Calculated properties

## Fr4Na3LiTe4 (I-42m, #121)
PBEsol results
ΔEf: -0.98 eV/atom

## Rb2CdF4 (I4/mmm, #139), (0 0 1) face, d_slab = 6.9 Å
HSE06 results
electron affinity (EA): 1.14 eV

## stannite Cu2ZnSiTe4, In_Si center, sublattice concentration 1/4
PBEsol results
substitution energy E_sub: -0.52 eV

## PbSnSSe (Cm, #8)
PET-OMat-S (machine-learned potential) results
cell volume per atom: 27.7 Å3/atom

## Zr2TiPdTe8, Ti_Zr⁰ center (site 2 of 2) in a sheet, vs. pure elements, 36 atoms/cell
PBEsol results
defect formation enthalpy ΔHf: 0.57 eV

## WC-type MoN, Sb_Mo center, 12.5% Sb-doped
r2SCAN results
lattice parameter a: 2.886 angstrom
c-axis lattice parameter: 2.962 angstrom
average bond length at the dopant site (6 nearest neighbors): 2.401 angstrom
change in average atomic volume: 6.082 %

## Li2CdSiO4 (Pmn2_1, #31), Bi_Si center, sublattice concentration 1/4
r2SCAN results
lattice parameter a: 6.620 angstrom
length of lattice vector b: 5.464 angstrom
c-axis lattice parameter: 5.144 angstrom
average bond length at the dopant site (4 nearest neighbors): 2.096 angstrom
change in average atomic volume: 6.385 %

## YbNi4Au (F-43m), neutral Ni vacancy, 24-atom cell
AM05 results
remark: doubtful; 4f moments left out
total spin moment ms of the cell: 3.632 μ_B

## Na2BiSbO4 (C2)
r2SCANh results
calculated widest DOS gap near the Fermi level EF: 2.065 eV
calculated HOMO-LUMO energy gap ΔEHL: 2.065 eV

## Ag2Cu3Al8 (Cmmm, #65)
MACE-MPA-0 (machine-learned potential) results
remark: without LO-TO splitting
maximum zone-center phonon frequency (no LO-TO splitting): 305 1/cm

## Y3Pd4Ga4 (Immm, #71)
r2SCAN results
DOS near EF (about ±0.4 eV): 0.526 states/eV per atom

## TaNb2W3 (P4/mmm), (110) surface, 9.1 Å film
LDA results
DOS near EF (about ±0.2 eV): 0.807 states/eV per atom

## MgSb2F8, V_F⁰ center (site 1 of 3) in a sheet, vs. pure elements, 33 atoms/cell
HSE06 results
remark: doubtful: it includes the strain energy of another functional's geometry
defect formation enthalpy ΔHf: 4.75 eV

## Ni6CuAgSnPb11 (Pm, #6)
SevenNet-0 (machine-learned potential) results
cell volume per atom: 22.8 Å3/atom

## CsO4Br (I41/amd), (001) surface, 11.1 Å film
HSE12s results
remark: doubtful: it includes the strain energy of another functional's geometry
E_surf: 0.08 J/m²

## MoAl5 (R32, #155)
r2SCAN results
calculated VBM–CBM gap: 0.00 eV

## MnCN2 (R-3m, #166), P_N center, sublattice concentration 1/16
optB88-vdW results
calculated widest DOS gap near the Fermi level EF: 0.580 eV
calculated HOMO-LUMO energy gap ΔEHL: 0.580 eV
measured: undoped MnCN2 (R-3m): band gap 3.4 eV (powder, 295 K, N K-edge X-ray emission and absorption)

## CaIn2SnO6 (R3, #146), F_i⁰ center, vs. pure elements, 30 atoms/cell
SevenNet-0+D3(BJ) (machine-learned potential) results
defect formation enthalpy ΔHf: -0.78 eV

## WRh2Co, (100) slab, ~8 Å thick ({0001} of the parent hexagonal lattice)
GAM results
DOS near EF (about ±0.2 eV): 0.838 states/eV per atom
spin polarization near EF: -45.27 %
largest local spin magnetic moment μ_spin: 1.447 μ_B

## SrRuOsO6 (P312, #149), (11-20) face, d_slab = 10.5 Å
PBEsol results
E_surf: 0.99 J/m²

## BaMgGa3 (I-4m2, #119), (1 0 0) face, d_slab = 11.3 Å
r2SCAN results
work function: 3.50 eV

## Ti4AuZnC2 (P-6m2, #187), (11-20) face, d_slab = 7.6 Å
HISS results
work function: 3.49 eV

## CdCN2 (R-3m), Mo substituting for Cd, 1 in 8
vdW-DF-C09 results
remark: doubtful: it includes the strain energy of another functional's geometry
substitution energy E_sub: 1.39 eV

## TiSnS4 (Imma, #74), (1 1 0) face, d_slab = 5.0 Å
PET-OMat-S (machine-learned potential) results
E_surf: 0.25 J/m²